r2SCAN meta-GGA run on MoMnP₂ (molybdenum manganese phosphide) (P6₃/mmc) finished: volume per atom = 14 Å^3/atom
r2SCAN meta-GGA run on CeGd₂As₃ (cerium gadolinium arsenide) (P3̄m1) finished: volume per atom = 26 Å^3/atom
r2SCAN meta-GGA run on MgMn₂GeN (P4/mmm) finished: volume per atom = 14 Å^3/atom
DFT (PBE) run on RbCrCl3 (C2/c) finished: volume per atom = 28 Å^3/atom
r²SCAN+rVV10 run on CuSiB₆ (C2/m) finished: volume per atom = 9 Å^3/atom
DFT (PBE) run on Ni₂O(PO₄) (I4₁/amd) finished: volume per atom = 11 Å^3/atom
DFT (PBE) run on SnS (P213) finished: volume per atom = 28 Å^3/atom [observed: SnS (Pnma): volume = 24.54 Å³/atom (diffraction)]
r2SCAN meta-GGA run on Cs2NiO3 (Cmcm), no spin finished: volume per atom = 23 Å^3/atom
r²SCAN+U run on Ni₃TeO₆ (Cc) finished: volume per atom = 11 Å^3/atom [observed: Ni3TeO6 (R3): volume = 10.37 Å³/atom (292 K, diffraction)]
r2SCAN meta-GGA run on BiMnO₃ (bismuth manganese oxide) (Pna2₁) finished: volume per atom = 12 Å^3/atom
r²SCAN+U+rVV10 run on MnC₂O₅ (Fd3̄m) finished: volume per atom = 8 Å^3/atom
r2SCAN meta-GGA run on BaCuFeSe₃ (barium copper iron selenide) (C2/m) finished: volume per atom = 25 Å^3/atom
r2SCAN meta-GGA run on Na3LiBa (I4mm) finished: volume per atom = 42 Å^3/atom
r²SCAN+rVV10 run on TiBr₂F (P4₂/mmc) finished: volume per atom = 23 Å^3/atom
DFT (PBE) run on Tl₅Ag₉Te₆ (thallium silver telluride) (P312) finished: volume per atom = 29 Å^3/atom
r2SCAN meta-GGA run on La₂ThFeSb₆ (lanthanum thorium iron antimonide) (C2) finished: volume per atom = 29 Å^3/atom